Calculated properties

Sc-Co-Sn compound ScCo₂Sn in #225
functional: MS2
density of states within about 0.2 eV of the Fermi energy: 0.443 states/eV per atom
mean carrier speed at the Fermi energy: 4.074 10⁵ m/s
spin polarization near the Fermi level: 28.34 %
maximum local spin moment: 0.826 μ_B
experiment: ordered moment 0.55 μB (for Co, magnetization at 5 K)